Relaxed structures from a DFT study of Pd on Al's site in MgAl2O4 (Fd-3m)

They can include metastable forms and reference structures, such as a clean host or a free molecule. Learned potentials proposed many of the starting structures, and made any amorphous part.

A periodic cell (Al23Mg12O48Pd, charge -1, atomic moments summing to 1.9 μB), relaxed in r2SCAN with forces of up to 0.10 eV/Å left:
84
Lattice="-8.0847 -4.0424 4.0424 -4.0424 4.0424 8.0847 -4.0424 8.0847 -4.0424" pbc="T T T"
Al -3.999 6.103 -1.98
Al -6.064 8.083 -2.012
O -5.937 6.175 -1.915
O -9.941 3.964 -0.132
O -4.168 6.208 -0.06
O -5.983 7.971 -0.101
Al -2.019 2.023 -0.001
Al -8.048 4.042 -0.035
Al -6.061 6.064 0
O -3.932 1.907 0.112
O -6.14 4.156 0.101
O -7.955 5.919 0.06
Mg -7.089 1.012 1.011
Mg -11.15 4.981 0.975
Mg -7.079 9.101 1.024
O -3.936 0.107 1.914
O -2.135 1.912 1.915
O -7.95 4.121 1.858
O -6.187 5.952 1.914
O -8.281 7.885 1.89
O -10.156 1.974 1.969
Al -4.04 2.021 2.021
Al -6.058 4.044 2.011
Al -8.124 6.025 1.979
Al -10.071 0.046 2.054
O -5.946 2.13 2.127
O -4.145 3.935 2.128
O -10.051 6.111 2.073
O -8.161 -0.116 2.164
O -12.257 3.964 2.183
Mg -5.052 -1.012 3.049
Mg -5.064 7.069 3.039
Mg -9.058 3.104 3.067
O -8.282 5.922 3.842
O -10.234 7.885 3.844
O -8.199 -1.935 3.926
O -4.149 2.136 3.93
O -5.945 3.932 3.931
O -9.961 -0.116 3.965
Al -8.083 0 4.042
Al -6.062 2.019 4.043
Al -4.036 4.043 4.039
Al -10.146 6.025 4.001
Pd -8.082 8.085 4.042
O -6.205 0.116 4.119
Al -12.16 4.043 4.077
O -7.966 1.936 4.158
O -10.266 4.121 4.174
O -12.064 5.919 4.17
O -5.931 8.285 4.241
O -7.883 10.247 4.242
Mg -11.114 1.012 5.036
Mg -11.102 9.101 5.045
Mg -7.072 5.055 5.053
O -8.005 0.116 5.921
O -3.929 4.152 5.947
O -10.21 5.952 5.937
Al -6.095 -0.046 6.03
O -6.168 1.899 5.956
O -12.024 4.156 5.984
Al -8.082 2.02 6.063
Al -10.114 4.044 6.066
Al -12.125 6.064 6.063
O -12.226 7.971 6.142
Al -14.136 8.083 6.061
O -9.998 2.13 6.179
O -8.193 3.932 6.179
O -14.04 6.175 6.189
O -5.954 6.186 6.17
O -7.884 8.285 6.194
Mg -9.076 -1.013 7.073
Mg -5.051 3.029 7.074
Mg -9.086 7.069 7.061
O -8.195 2.136 7.976
O -9.997 3.935 7.979
O -12.186 6.208 7.957
Al -10.104 2.021 8.085
Al -8.086 4.042 8.088
Al -14.105 6.102 8.126
O -10.21 0.107 8.19
O -12.013 1.907 8.193
O -6.178 4.152 8.195
O -10.21 1.912 9.99
Al -12.125 2.023 10.106

A periodic cell (Al23Mg12O48Pd, charge +1), relaxed in r2SCAN with forces of up to 0.22 eV/Å left:
84
Lattice="-8.0847 -4.0424 4.0424 -4.0424 4.0424 8.0847 -4.0424 8.0847 -4.0424" pbc="T T T"
Al -4.017 6.116 -1.966
O -5.927 6.175 -1.909
O -9.982 3.949 -0.103
O -4.146 6.182 -0.085
O -5.952 7.974 -0.104
Al -2.017 2.028 0.01
Al -8.066 4.047 -0.008
Al -6.059 6.069 0.006
O -3.925 1.917 0.114
O -6.165 4.162 0.115
O -7.971 5.955 0.096
Mg -7.053 1.014 1.02
Mg -11.126 5.057 1.001
Mg -7.047 9.124 0.995
O -3.925 0.112 1.914
O -10.198 1.928 1.929
O -2.13 1.915 1.917
O -7.972 4.147 1.907
O -6.19 5.962 1.92
Al -2.02 0.009 2.024
Al -4.037 2.026 2.027
Al -6.054 4.043 2.029
Al -8.099 6.022 1.977
O -8.178 -0.097 2.14
Al -10.054 0.024 2.073
O -5.945 2.138 2.137
O -12.23 3.949 2.145
O -4.15 3.94 2.139
O -10.004 6.167 2.125
O -8.218 7.949 2.058
Mg -5.051 -1.004 3.021
Mg -5.027 7.054 3.014
Mg -9.075 3.037 3.052
O -8.195 -1.902 3.932
O -9.988 -0.097 3.949
O -4.149 2.136 3.939
O -5.951 3.936 3.941
O -8.222 6.098 3.907
O -10.072 7.949 3.91
Al -8.079 0.005 4.048
Al -6.056 2.026 4.045
Al -4.037 4.048 4.047
Al -10.151 6.02 4.029
Pd -8.074 8.088 4.046
O -6.171 0.108 4.146
Al -12.136 4.047 4.062
O -7.963 1.913 4.165
O -10.221 4.145 4.156
O -12.033 5.955 4.156
O -6.085 8.231 4.187
O -7.938 10.081 4.189
Mg -11.109 1.014 5.074
Mg -7.046 5.041 5.081
Mg -11.133 9.125 5.082
O -10.208 5.962 5.938
Al -6.105 -0.014 6.022
O -7.981 0.108 5.957
O -6.164 1.894 5.965
O -12.012 4.163 5.962
O -3.93 4.159 5.961
O -7.941 8.23 6.037
Al -8.083 2.026 6.072
Al -10.098 4.043 6.073
Al -12.122 6.068 6.069
O -9.99 2.137 6.182
O -8.187 3.936 6.178
O -14.036 6.175 6.199
O -5.952 6.201 6.175
O -12.232 7.974 6.175
Mg -9.107 -1.004 7.075
Mg -5.07 3.054 7.057
Mg -9.112 7.055 7.1
O -8.188 2.136 7.978
O -9.988 3.94 7.978
O -12.211 6.182 7.981
Al -10.101 2.026 8.091
Al -8.08 4.048 8.092
Al -14.093 6.116 8.109
O -10.214 0.112 8.203
O -12.013 1.916 8.203
O -6.166 4.159 8.198
O -10.211 1.915 9.998
Al -10.103 0.01 10.107
Al -12.117 2.028 10.11

A periodic cell (Al23Mg12O48Pd, charge -3), relaxed in r2SCAN with forces of up to 0.16 eV/Å left:
84
Lattice="-8.0847 -4.0424 4.0424 -4.0424 4.0424 8.0847 -4.0424 8.0847 -4.0424" pbc="T T T"
Al -4.004 6.108 -1.958
Al -6.076 8.096 -1.959
O -3.801 4.278 -1.755
O -5.974 6.227 -1.84
O -9.825 4.025 -0.183
Al -7.993 4.051 -0.063
Al -2.017 2.008 -0.008
O -7.916 5.89 0.048
Al -6.067 6.084 0.034
O -4.189 6.236 -0.01
O -6.016 7.997 -0.031
O -3.938 1.893 0.111
O -6.101 4.151 0.102
Mg -11.197 4.81 0.916
Mg -7.099 0.998 1.011
Mg -7.141 9.096 1.116
O -8.352 7.79 1.739
O -7.919 4.098 1.834
O -3.95 0.107 1.927
O -2.142 1.917 1.925
O -6.179 5.942 1.932
Al -10.114 0.048 2.006
O -10.115 1.983 2.001
Al -4.04 2.015 2.022
Al -6.051 4.048 2
O -10.096 6 2.012
Al -8.147 6.015 1.998
O -8.172 -0.147 2.141
O -5.943 2.126 2.114
O -4.134 3.926 2.124
O -12.301 4.006 2.278
Mg -5.035 -1.037 3.094
Mg -9.056 3.16 3.061
Mg -5.11 7.092 3.078
O -10.431 7.739 3.743
O -8.318 5.865 3.813
O -8.199 -1.983 3.907
O -4.157 2.13 3.929
O -5.944 3.936 3.912
O -9.944 -0.155 3.966
Al -8.104 -0.014 4.006
Al -6.088 2.017 4.016
Al -4.032 4.03 4.036
Al -10.133 5.979 3.967
Pd -8.611 8.832 3.97
O -6.251 0.114 4.062
O -8.002 1.938 4.112
Al -12.192 4.045 4.126
O -10.294 4.088 4.2
O -12.091 5.88 4.207
O -5.947 8.328 4.237
O -7.708 10.685 4.34
Mg -11.116 0.991 4.988
Mg -7.105 5.069 5.017
Mg -10.99 9.11 4.987
O -8.037 0.114 5.862
O -6.231 1.935 5.867
O -3.922 4.139 5.931
O -10.196 5.934 5.942
Al -6.113 -0.11 5.982
Al -8.094 2.011 6.028
O -12.027 4.152 6.031
Al -10.125 4.038 6.071
Al -12.103 6.072 6.059
O -12.159 7.975 6.098
Al -14.091 8.088 6.052
O -10.006 2.116 6.171
O -8.207 3.93 6.175
O -14.018 6.196 6.19
O -5.964 6.159 6.155
Mg -9.063 7.078 7.029
Mg -9.021 -1.027 7.078
Mg -5.073 2.989 7.074
O -12.141 6.218 7.943
O -8.191 2.126 7.961
O -9.994 3.921 7.984
Al -10.097 2.008 8.076
Al -8.081 4.029 8.091
Al -14.063 6.117 8.14
O -10.196 0.098 8.177
O -12.012 1.896 8.183
O -6.189 4.149 8.207
O -10.199 1.913 9.974
Al -12.13 2.002 10.099

A periodic cell (Al23Mg12O48Pd, charge -2, atomic moments summing to 1 μB), relaxed in r2SCAN:
84
Lattice="-8.0847 -4.0424 4.0424 -4.0424 4.0424 8.0847 -4.0424 8.0847 -4.0424" pbc="T T T"
Al -3.978 6.16 -1.974
Al -6.074 8.092 -1.994
O -5.934 6.194 -1.927
O -9.862 4.022 -0.174
Al -8.008 4.042 -0.075
O -6.02 7.969 -0.07
Al -2.023 2.029 -0.008
O -7.927 5.91 0.038
Al -6.061 6.064 0
O -4.196 6.217 -0.038
O -3.936 1.913 0.104
O -6.103 4.158 0.07
Mg -11.196 4.866 0.929
Mg -7.099 1.027 1.008
Mg -7.112 9.084 1.07
O -7.909 4.062 1.78
O -3.943 0.109 1.915
O -2.148 1.92 1.914
O -6.189 5.933 1.926
O -8.303 7.815 1.863
O -10.108 2.029 2.017
Al -4.04 2.021 2.021
Al -6.05 4.035 1.993
Al -8.145 5.967 1.974
O -10.1 6.056 2.025
Al -10.141 7.987 1.983
Al -10.067 0.098 2.058
O -5.932 2.122 2.128
O -4.138 3.933 2.127
O -8.154 -0.112 2.169
O -12.299 4.023 2.263
Mg -5.048 -1.027 3.058
Mg -9.012 3.219 3.113
Mg -5.11 7.086 3.072
O -8.367 5.59 3.758
O -10.262 7.815 3.821
O -8.207 -1.948 3.917
O -4.144 2.13 3.937
O -5.934 3.921 3.933
O -9.956 -0.112 3.971
Al -8.082 0 4.042
Al -6.057 2.013 4.05
Al -4.036 4.043 4.038
Al -10.151 5.968 3.979
Pd -8.083 8.085 4.042
O -6.209 0.112 4.113
Al -12.2 4.043 4.117
O -7.958 1.948 4.167
O -10.345 4.062 4.216
O -12.087 5.91 4.198
O -5.904 8.354 4.263
O -7.798 10.58 4.327
Mg -11.117 1.026 5.026
Mg -7.086 5.053 5.038
Mg -11.056 9.083 5.012
O -8.012 0.112 5.915
O -3.93 4.164 5.936
O -10.198 5.933 5.935
O -6.155 1.882 5.97
O -12.055 4.158 6.022
Al -8.075 2.013 6.068
Al -10.132 4.035 6.076
Al -12.125 6.064 6.063
O -12.195 7.969 6.105
Al -14.119 8.092 6.051
O -9.997 2.122 6.192
O -8.192 3.921 6.191
O -14.051 6.194 6.192
O -5.968 6.203 6.157
O -7.862 8.354 6.221
Mg -9.053 7.086 7.015
Mg -9.066 -1.027 7.076
Mg -5.037 3.032 7.088
O -12.163 6.217 7.929
O -8.187 2.13 7.98
O -9.998 3.933 7.987
Al -10.104 2.021 8.084
Al -8.087 4.042 8.088
Al -14.099 6.159 8.148
O -10.21 0.109 8.182
O -12.02 1.913 8.189
O -6.189 4.164 8.194
O -10.211 1.92 9.977
Al -12.133 2.029 10.101

A periodic cell (Al23Mg12O48Pd, atomic moments summing to 1 μB), relaxed in r2SCAN with forces of up to 0.12 eV/Å left:
84
Lattice="-8.0847 -4.0424 4.0424 -4.0424 4.0424 8.0847 -4.0424 8.0847 -4.0424" pbc="T T T"
Al -4.012 6.136 -1.993
O -5.938 6.184 -1.917
O -9.946 3.98 -0.127
O -4.162 6.186 -0.087
O -5.973 7.972 -0.097
Al -2.026 2.028 -0.003
Al -8.054 4.043 -0.029
Al -6.061 6.064 0
O -3.934 1.915 0.107
O -6.15 4.155 0.096
O -7.961 5.941 0.086
Mg -7.068 1.018 1.008
Mg -11.146 5.018 0.979
Mg -7.069 9.107 1.017
O -3.932 0.11 1.911
O -2.138 1.916 1.91
O -7.956 4.106 1.864
O -6.186 5.944 1.916
Al -2.024 0.009 2.027
O -10.174 1.947 1.95
Al -4.04 2.021 2.021
Al -6.056 4.034 2.014
Al -8.112 5.991 1.992
O -8.234 7.903 2.019
O -8.177 -0.103 2.138
Al -10.067 0.044 2.059
O -5.943 2.126 2.132
O -4.148 3.933 2.131
O -10.034 6.137 2.092
O -12.251 3.979 2.179
Mg -5.049 -1.018 3.027
Mg -5.058 7.063 3.027
Mg -9.062 3.067 3.063
O -8.204 -1.914 3.92
O -9.985 -0.102 3.949
O -4.147 2.128 3.935
O -5.944 3.921 3.935
O -8.27 5.899 3.855
O -10.103 7.904 3.891
Al -8.082 0 4.042
Al -6.055 2.014 4.045
Al -4.038 4.043 4.039
Al -10.132 5.99 4.014
Pd -8.085 8.085 4.043
O -6.18 0.102 4.136
Al -12.154 4.042 4.071
O -7.961 1.914 4.164
O -10.261 4.105 4.169
O -12.038 5.941 4.164
O -6.063 8.265 4.193
O -7.895 10.27 4.23
Mg -11.116 1.018 5.057
Mg -7.061 5.028 5.064
Mg -11.107 9.107 5.057
O -7.988 0.103 5.945
O -3.934 4.164 5.945
O -10.207 5.943 5.94
Al -6.098 -0.044 6.026
O -6.158 1.884 5.966
O -12.028 4.155 5.975
Al -8.079 2.014 6.071
Al -10.109 4.034 6.069
Al -12.125 6.064 6.063
O -7.93 8.266 6.065
O -9.993 2.126 6.182
O -8.189 3.92 6.182
O -14.043 6.184 6.187
O -5.965 6.201 6.161
O -12.222 7.972 6.152
Mg -9.097 -1.017 7.075
Mg -5.062 3.056 7.063
Mg -9.097 7.063 7.067
O -8.189 2.128 7.979
O -9.993 3.933 7.977
O -12.212 6.186 7.962
Al -10.104 2.021 8.084
Al -8.085 4.043 8.088
Al -14.118 6.138 8.113
O -10.215 0.11 8.192
O -12.018 1.915 8.191
O -6.179 4.164 8.192
O -10.215 1.917 9.987
Al -10.098 0.009 10.1
Al -12.128 2.028 10.098

A periodic cell (Al23Mg12O48Pd, charge -3), relaxed in r2SCAN with forces of up to 0.17 eV/Å left:
84
Lattice="-8.0847 -4.0424 4.0424 -4.0424 4.0424 8.0847 -4.0424 8.0847 -4.0424" pbc="T T T"
Al -3.991 6.155 -1.987
O -5.988 6.265 -1.895
O -3.687 4.353 -1.636
O -9.885 4.003 -0.193
Al -8.028 4.048 -0.08
O -6.034 8.009 -0.08
Al -2.007 2.041 -0.035
O -7.948 5.923 0.027
Al -6.084 6.093 -0.013
O -4.218 6.256 -0.038
O -3.935 1.924 0.067
O -6.117 4.174 0.053
Mg -11.178 4.876 0.916
Mg -7.091 1.033 0.969
Mg -7.137 9.09 1.073
O -7.911 4.094 1.772
O -3.95 0.139 1.886
O -2.133 1.941 1.893
O -6.196 5.954 1.904
O -8.315 7.857 1.891
Al -2.036 0.036 2.043
Al -10.036 0.102 2.017
Al -4.036 2.044 1.981
O -10.09 2.057 1.973
Al -6.056 4.061 1.961
O -10.078 6.046 1.986
Al -8.146 6.034 1.97
O -8.129 -0.118 2.13
O -5.933 2.144 2.09
O -4.135 3.949 2.09
O -12.296 4.02 2.228
Mg -5.039 -1.018 3.023
Mg -9.02 3.237 3.074
Mg -5.138 7.089 3.075
O -8.347 5.678 3.747
O -10.531 7.78 3.657
O -8.18 -1.959 3.883
O -4.145 2.146 3.902
O -5.931 3.948 3.9
O -9.894 -0.123 3.957
Al -8.064 0.008 3.994
Al -6.058 2.039 4.01
Al -4.027 4.048 4.005
Al -10.157 5.984 3.974
O -6.199 0.132 4.06
O -7.949 1.976 4.112
Al -12.213 4.048 4.106
O -10.343 4.069 4.191
O -12.117 5.879 4.194
O -5.955 8.324 4.251
O -7.816 10.487 4.283
Pd -8.714 8.092 4.628
Mg -11.119 1.012 4.937
Mg -7.094 5.079 5.02
Mg -11.023 9.073 5.021
O -8.027 0.137 5.823
O -6.159 1.906 5.917
O -3.924 4.149 5.91
Al -6.083 -0.086 5.966
Al -8.073 2.014 6.024
O -12.074 4.127 6.014
O -10.256 5.873 5.966
Al -14.115 8.076 6.035
Al -10.154 4.018 6.054
Al -12.14 6.042 6.057
O -5.941 6.19 6.137
O -12.207 7.963 6.097
O -10 2.113 6.155
O -8.197 3.923 6.161
O -14.055 6.185 6.173
Mg -9.087 7.108 6.949
Mg -8.998 -0.997 7.055
Mg -5.043 3.014 7.075
O -12.184 6.217 7.922
O -8.176 2.131 7.953
O -9.995 3.915 7.969
Al -10.089 2.01 8.056
Al -8.083 4.048 8.058
Al -14.124 6.105 8.123
O -10.198 0.104 8.156
O -12.009 1.907 8.166
O -6.183 4.174 8.173
O -10.2 1.909 9.953
Al -12.119 2.017 10.077

A periodic cell (Al23Mg12O48Pd, charge -3), relaxed in r2SCAN with forces of up to 0.14 eV/Å left:
84
Lattice="-8.0847 -4.0424 4.0424 -4.0424 4.0424 8.0847 -4.0424 8.0847 -4.0424" pbc="T T T"
Al -3.994 6.094 -1.999
Al -6.084 8.076 -1.99
O -5.949 6.181 -1.927
O -3.803 4.293 -1.801
O -9.907 4.002 -0.164
Al -8.02 4.057 -0.087
O -6.024 7.972 -0.084
Al -2.023 2.019 0.02
O -6.115 4.143 0.049
O -7.94 5.896 0.01
Al -6.06 6.049 -0.019
O -4.199 6.231 -0.047
O -3.944 1.907 0.118
Mg -7.211 1 0.992
Mg -11.177 4.894 0.968
Mg -7.11 9.062 1.109
O -8.386 7.811 1.718
O -7.935 4.083 1.785
O -3.96 0.107 1.923
O -2.161 1.907 1.931
O -6.16 5.889 1.855
Al -4.064 2.012 2.032
O -10.144 2.057 2.029
Al -6.067 4.024 1.969
Al -8.148 5.997 1.95
O -10.126 6.075 2.041
Al -10.142 8.02 2.026
Al -10.072 0.087 2.092
O -5.968 2.114 2.121
O -4.149 3.92 2.126
O -12.304 3.986 2.22
O -8.119 -0.14 2.264
Mg -5.071 -0.992 3.101
Mg -9.037 3.219 3.107
Mg -5.136 7.077 3.057
O -8.407 5.654 3.754
Pd -7.406 7.735 3.808
O -10.213 7.858 3.835
O -4.16 2.134 3.948
O -5.955 3.933 3.924
O -8.209 -1.968 3.968
O -9.948 -0.124 4.018
Al -4.056 4.046 4.042
Al -10.165 6.033 3.978
Al -8.09 -0.002 4.087
O -6.25 0.142 4.13
Al -6.083 2.023 4.054
Al -12.2 4.043 4.093
O -7.986 1.97 4.18
O -10.348 4.089 4.204
O -12.097 5.919 4.177
O -7.847 10.372 4.279
Mg -11.143 1.025 5.011
Mg -7.081 5.14 5.011
Mg -11.057 9.087 4.995
O -8.025 0.14 5.946
O -10.214 5.95 5.923
O -6.182 1.918 5.973
O -12.063 4.166 6.004
O -3.934 4.159 5.95
Al -8.093 2.044 6.068
Al -10.149 4.056 6.063
Al -12.13 6.079 6.051
O -12.224 7.997 6.084
O -10.02 2.139 6.188
O -8.207 3.959 6.183
O -14.039 6.207 6.181
O -5.942 6.178 6.218
Mg -9.055 7.08 7.004
Mg -9.088 -1.013 7.078
Mg -5.043 3.024 7.101
O -12.125 6.286 7.897
O -8.21 2.15 7.979
O -10.026 3.946 7.986
Al -10.126 2.035 8.089
Al -8.11 4.054 8.091
Al -14.106 6.139 8.147
O -10.228 0.12 8.181
O -12.031 1.91 8.202
O -6.202 4.149 8.212
O -13.612 4.402 8.439
O -10.215 1.924 9.995
Al -10.085 0.012 10.094
Al -12.131 2.029 10.138

A periodic cell (Al51Mg26O104Pd, charge -1, atomic moments summing to 1.9 μB), relaxed in r2SCAN:
182
Lattice="12.1271 4.0424 0 4.0424 0 12.1271 0 -12.1271 4.0424" pbc="T T T"
Mg 9.08 1.012 1.016
O 1.913 -2.118 1.921
O 9.987 -2.131 1.913
O 4.156 0.06 1.857
O 12.234 0.131 1.929
Al 2.023 -4.03 2.03
Al 8.083 -2.02 2.021
Al 6.057 -0.003 2.017
Al 12.122 2.028 2.034
O 3.937 -4.145 2.136
O 6.178 -1.914 2.133
O 7.97 -0.11 2.135
O 10.201 2.125 2.133
Mg 7.08 -5.045 3.04
Mg 3.034 -0.987 3.038
Mg 11.106 -1.001 3.022
O 6.18 -8.197 3.939
O 11.997 -5.959 3.906
O 3.933 -5.946 3.936
O 10.197 -4.153 3.906
O 2.132 -4.149 3.935
O 7.973 -1.912 3.934
O 6.17 -0.111 3.934
O 11.991 2.117 3.941
Al 8.085 -8.088 4.046
Al 2.015 -6.067 4.033
Al 10.099 -6.066 4.033
Al 4.043 -4.039 4.047
Al 12.101 -4.033 4.007
Al 6.061 -2.018 4.043
Al 8.076 -0.002 4.047
Al 10.086 2.014 4.043
O 4.157 -10.27 4.101
O 1.858 -7.97 4.098
O 12.227 -2.112 4.137
O 9.995 -7.98 4.15
O 8.194 -6.176 4.151
O 5.955 -3.927 4.154
O 4.15 -2.126 4.152
O 1.852 0.061 4.16
O 9.985 0.105 4.152
O 8.184 1.904 4.157
Mg 0.959 -11.166 5.004
Mg 9.109 -3.024 5.043
Mg 13.137 1.014 5.049
Mg 5.052 -7.074 5.06
Mg 5.051 1.019 5.056
O 5.937 -10.223 5.948
O 3.837 -8.291 5.917
O 1.906 -6.19 5.941
O 10.002 -6.175 5.945
O 12.187 -3.928 5.893
Al 3.991 -10.151 6.017
Al 1.975 -8.136 6.014
O 8.192 -7.977 5.951
O 4.154 -3.929 5.953
O 5.954 -2.125 5.95
O 8.192 0.107 5.958
O 9.994 1.903 5.956
O 2.064 -10.062 6.106
Al 10.094 -8.088 6.067
Al 8.092 -6.058 6.066
Al 6.072 -4.038 6.068
Al 4.043 -2.021 6.064
Al 12.127 -2.024 6.051
Al 10.106 0 6.064
Al 14.14 4.038 6.059
O 11.992 -8.206 6.178
O 6.183 -5.947 6.188
O 7.988 -4.144 6.151
O 2.13 -1.918 6.176
O 10.218 -1.902 6.171
O 3.931 -0.113 6.174
O 12.021 -0.107 6.169
Mg 7.065 -9.095 7.078
Mg 3.033 -5.061 7.07
Mg 11.135 -5.056 7.069
Mg 7.076 -1.014 7.077
O 3.835 -10.254 7.879
O 1.875 -8.291 7.876
Al 1.973 -10.152 8.035
O 10.185 -8.21 7.982
O 8.027 -5.901 7.966
O 6.233 -4.103 7.967
O 3.935 -1.916 7.975
O 12.028 -1.903 7.97
O 10.227 -0.105 7.975
Pd 4.042 -8.085 8.084
Al 12.091 -8.108 8.101
Al 6.112 -6.018 8.134
Al 8.12 -4.019 8.069
Al 10.125 -2.013 8.084
Al 4.042 -0.004 8.08
Al 12.137 0.002 8.079
Al 14.151 2.018 8.084
O 12.185 -6.226 8.203
O 10.026 -3.918 8.188
O 8.221 -2.117 8.186
O 5.953 0.106 8.192
O 14.042 0.111 8.193
O 12.239 1.912 8.193
O 6.209 -7.879 8.293
O 4.249 -5.916 8.29
Mg 9.076 -7.071 9.1
Mg 5.051 -3.055 9.088
Mg 13.148 -3.032 9.092
Mg 9.105 1.001 9.105
O 12.224 -7.984 10.019
O 14.029 -6.18 9.982
O 8.219 -3.92 9.991
O 10.011 -2.125 9.994
O 4.147 0.102 9.991
O 12.242 0.11 9.992
O 14.034 1.915 9.994
Al 8.084 -10.103 10.118
O 6.021 -6.107 10.063
Al 12.119 -6.07 10.103
Al 10.118 -4.04 10.102
Al 8.089 -2.028 10.093
Al 6.062 -0.012 10.097
Al 14.155 0.004 10.11
Al 12.129 2.02 10.105
O 6.178 -9.98 10.228
Al 6.109 -8.034 10.155
Al 4.094 -6.018 10.152
O 10.21 -5.952 10.224
O 12.02 -4.151 10.218
O 6.172 -1.925 10.205
O 14.275 -1.904 10.221
O 7.978 -0.13 10.198
O 10.225 2.131 10.214
O 8.024 -8.199 10.276
O 4.248 -7.879 10.252
O 3.929 -4.102 10.27
Mg 3.033 -9.096 11.109
Mg 11.103 -9.104 11.126
Mg 11.132 -1.012 11.111
Mg 15.155 3.025 11.111
Mg 7.126 -5.004 11.165
O 7.984 -10.015 12.032
O 14.257 -8.2 12.015
O 12.018 -5.951 12.019
O 10.217 -4.147 12.019
O 7.98 -1.93 12
O 6.171 -0.129 11.998
O 14.238 -0.1 12.026
O 12.016 2.13 12.017
Al 6.07 -10.103 12.136
O 6.227 -8.199 12.071
Al 10.113 -6.061 12.137
O 3.928 -5.899 12.068
Al 12.127 -4.04 12.122
Al 6.064 -2.021 12.127
Al 14.153 -2.014 12.13
Al 8.095 -0.026 12.1
Al 10.102 2.014 12.124
O 4.151 -10.223 12.234
Al 8.11 -8.093 12.162
Al 4.032 -4.015 12.154
O 14.032 -3.931 12.23
O 12.238 -2.13 12.237
O 10.016 0.1 12.228
O 10.014 -7.974 12.263
O 8.215 -6.168 12.264
O 5.957 -3.913 12.257
O 4.148 -2.112 12.254
Mg 5.056 -7.071 13.124
Mg 13.132 -7.082 13.129
Mg 9.1 -3.026 13.143
O 5.95 -10.227 14.044
O 12.231 -3.932 14.032
Al 4.036 -10.109 14.135
O 8.211 -7.975 14.066
O 10.008 -6.168 14.053
Al 14.139 -4.046 14.131
O 3.916 -8.194 14.23
Al 10.115 -8.081 14.165
Al 8.091 -6.06 14.162
O 14.247 -5.959 14.243
O 12.023 -8.195 14.264
O 6.176 -5.942 14.252
Mg 7.071 -9.099 15.172
